At the DFT (r2SCAN) level, GaAl3P3N [Pmm2] shows a mean atomic volume of 17 Å^3/atom.

At the WC level, Sn₃SbO₄F₃ [No. 146] shows a mean atomic volume of 17 Å^3/atom.

As measured, NaYS2 (R-3m) has a volume of 22.49 Å³/atom (302 K, diffraction). At the PET-OMat-S (machine-learned potential) level, NaYS2 [R3m] shows a mean atomic volume of 23 Å^3/atom.

At the DFT (r2SCAN) level, CaZnCuGe₂ [No. 119] shows a mean atomic volume of 18 Å^3/atom.